DFT results

BaPd2Sb2 (P4/nmm), Bi substituting for Sb (4-fold site), 1 in 12 / optB88-vdW (remark: doubtful: it includes the strain energy of another functional's geometry) / energy of substitution: 0.3 eV
ScY2Ge2 (1 0 0) surface (P4/mbm, tetragonal), 10.9 Å thick / r2SCAN+SOC / calculated band gap E_g: 0.0 eV
Ga2Te2Se (Cc, monoclinic) / M06-HF / calculated band gap E_g: 6.9 eV; vs lab value: Ga2Te2Se (defect zincblende with ordered vacancy planes, F-43m): band gap = 1.22 eV (optical transmission and reflectance)
CuAu2Y3Mg3 (P-62m, hexagonal) / PET-OMAD-S (machine-learned potential) / bulk modulus B_0: 68 GPa
TeAsCl, neutral vacant chlorine site in a sheet, 36-atom simulation cell / HSE06 / calculated largest energy gap near the Fermi level: 1.548 eV / net spin magnetization integrated over the cell: 1 μ_B / maximum spin magnetic moment on a single atom: 0.105 μ_B
Bi2OS2 (Ibam, orthorhombic), arsenic on the bismuth site, 1 in every 12 substituted / r2SCAN / calculated largest energy gap near the Fermi level: 1.725 eV / calculated energy gap between occupied and unoccupied states: 1.725 eV; vs lab value: Bi2OS2 (P4/nmm): optical gap = 0.99 eV (from a Tauc plot that assumes a direct transition, at an unstated temperature, by diffuse reflectance, on a powder)
Ir2Lu5 (1 1 0) surface (C2/c, monoclinic), 11.6 Å thick / vdW-DF2 / DOS within ~0.2 eV of E_F: 0.858 states/eV per atom
Al2Ti (P63/mmc, hexagonal), neutral vacant aluminum site (site 2 of 2), Ti-rich limit, 36-atom supercell / MS-PBEl (remark: doubtful: it includes the strain energy of another functional's geometry) / formation enthalpy: 0.3 eV